Simulation summary

Nb3Bi2BaCsO12 (Cm, monoclinic) was studied in r2SCAN meta-GGA, where its D_calc equals 6.64 g cm⁻³, its ΔE vs. competing phases equals 27 meV atom⁻¹ and its cohesive energy per atom equals 5.71 eV/atom.
BiMgO5P (P2_1/c, monoclinic) was studied in r2SCAN meta-GGA, where its net magnetization equals 0.00 μB per atom.
Within r2SCAN meta-GGA, the (20-1) surface of Mg2ZrO4 (C2/m) is found to have a specific surface energy of 0.99 J/m².
Experiment gives Ni2B (I4/mcm) a volume of 8.82 Å³/atom (diffraction). Within r2SCAN meta-GGA, Ni2B (Cmce) is found to have a V/N of 9.0 Å³ per atom.
Within r2SCAN+rVV10, CrLiTe2 (R-3m, rhombohedral) is found to have a V/N of 23.4 Å³ per atom.
Within HSE06 hybrid DFT, Bi13O20 (P23, cubic) is found to have a net magnetization of 0.00 μB per atom.
Within HSE06 hybrid DFT, rocksaline WMgN2 is found to have a calculated smallest direct band-gap energy Eg,dir of 2.41 eV.
InAsO3 (Pnma, orthorhombic) was studied in r2SCAN meta-GGA, where its V/N equals 12.5 Å³ per atom.
Within r2SCAN meta-GGA, TcBaO3 (100) (Pm-3m, cubic) is found to have a specific surface energy of 1.30 J/m².
In experiments on AlLiSiO4 (eucryptite), the formation enthalpy is -2123.3 kJ/mol (298.15 K). Within r2SCAN meta-GGA, AlLiSiO4 (Pc, monoclinic) is found to have a ΔEf of -3.02 eV/atom.
PdRhP (112) (Pnma, orthorhombic) was studied in r2SCAN meta-GGA, where its work function Φ equals 4.94 eV.
H at an interstitial site in CdCa2O3 (C2/m, monoclinic) was studied in the study of a defect in DD-RSH-CAM (with r2SCAN+rVV10's lattice and size correction), where its interstitial H donor level below the CBM (DD-RSH-CAM) equals 0.53 eV, its EA − E_VBM of the defect (DD-RSH-CAM) equals 4.71 eV, its distance of the deepest charge transition level from the closer band edge, calculated with DD-RSH-CAM equals 0.53 eV and its H⁺ interstitial formation energy for EF at the top of the valence band (DD-RSH-CAM, chemical potential set by H2 gas) equals -2.36 eV.
Within a learned potential, on a structure that the potential relaxed and DFT didn't, WNi3P12 (R-3) is found to have a volume of the MLFF-optimized structure without DFT optimization of 15.47 Å³ per atom, a ΔEf with both energy and relaxation from an ML potential instead of DFT of -0.230 eV/atom and a machine-learned force field energy above the hull of competing phases (MLFF-optimised geometry, not optimised by DFT) of 116 meV atom⁻¹.
Within r2SCAN meta-GGA, Au12Ag2Cu19Pd3 (C2/m, monoclinic) is found to have a net magnetization of 0.00 μB per atom.
Within r2SCAN meta-GGA, CuIr2Rh2 (P-3m1, trigonal) is found to have a ΔEf of 0.06 eV/atom.
Within r2SCAN0, ZnCa8Ba7O16 (Pmn2_1, orthorhombic) is found to have a ΔEf of -2.82 eV/atom.